{"formula": "KNaMgTe2", "sg": "I-4m2", "xc": "r2SCAN+rVV10", "mean atomic volume [Å3/atom]": 33.2}
{"formula": "Gd3CoAlS7", "sg": "P63", "xc": "r2SCAN", "mean atomic volume [Å3/atom]": 20.8}
{"formula": "Nb3SiTe6", "sg": "Pnma", "xc": "r2SCAN+rVV10", "mean atomic volume [Å3/atom]": 26.1, "experiment": "volume = 25.47 Å³/atom (diffraction)"}
{"formula": "KAg2BiCl6", "sg": "R3", "xc": "r2SCAN+rVV10", "mean atomic volume [Å3/atom]": 27.3}
{"formula": "BaLaAgSe3", "sg": "Pnma", "xc": "r2SCAN+rVV10", "mean atomic volume [Å3/atom]": 27.8}
{"formula": "YMnSe3", "sg": "Pnma", "xc": "r2SCAN", "mean atomic volume [Å3/atom]": 21.5}
{"formula": "Te3Se", "sg": "Im-3m", "xc": "r2SCAN+rVV10", "mean atomic volume [Å3/atom]": 29.4}
{"formula": "Ba4CoOs2O12", "sg": "R-3m", "xc": "r2SCAN+U", "mean atomic volume [Å3/atom]": 13.7}
{"formula": "Mn2Ni5Ga", "sg": "I4/mmm", "xc": "r2SCAN", "mean atomic volume [Å3/atom]": 11.5}
{"formula": "ScMgCuGa", "sg": "F-43m", "xc": "r2SCAN", "mean atomic volume [Å3/atom]": 16.9}
{"formula": "ZrRu2IrB", "sg": "P4/mmm", "xc": "r2SCAN", "mean atomic volume [Å3/atom]": 13.9}
{"formula": "Sr3ZnAl3Ge2", "sg": "P-62m", "xc": "r2SCAN", "mean atomic volume [Å3/atom]": 23.7}
{"formula": "Rb2TlIrCl6", "sg": "Pmmn", "xc": "r2SCAN+rVV10", "mean atomic volume [Å3/atom]": 29.3}
{"formula": "ScCr2Pd9", "sg": "P4/mmm", "xc": "r2SCAN", "mean atomic volume [Å3/atom]": 15.1}
{"formula": "SrSe2", "sg": "C2/c", "xc": "r2SCAN+rVV10", "mean atomic volume [Å3/atom]": 28.8}
{"formula": "Cr6C3N", "sg": "C2/m", "xc": "r2SCAN", "mean atomic volume [Å3/atom]": 9.4}